Computed values

Formula	Symmetry	Case	expt.	Method	Atomic volume [Å^3/atom]
ordered Hf0.25Ti0.75Si2	C222, #21	(001) in-plane biaxial strain of +2%	-	DFT-PBEsol	14.8
Ti6BSi2	P-62m, #189	(0001) in-plane biaxial strain of +1.6%	unstrained Ti6BSi2 (P-62m): volume 14.86 Å³/atom (diffraction)	MACE-MPA-0 (machine-learned potential)	14.9
InScYN3	P-3m1, #164	P-3m1 ordering, 33% unlike pairs	-	DFT-PBEsol	12.7
ordered Mg0.5Zn0.5O	R3m, #160	(10-10) in-plane biaxial strain of -2%	-	PET-MAD-S 1.6 (machine-learned potential)	11.6
spinel Mg2SiO4	-	-	volume 9.36 Å³/atom (diffraction)	WC	9.5
Al4Ni	C2/m, #12	at 15 gigapascals	-	DFT-PBE	13.1
PdPt3Si4	Pm, #6	(100) in-plane biaxial strain of +2.4%	-	DFT-PBE	15.9
MgO	F-43m, #216	-	MgO (Fm-3m): volume 9.34 Å³/atom (diffraction)	r²SCAN+D3(BJ)	11.8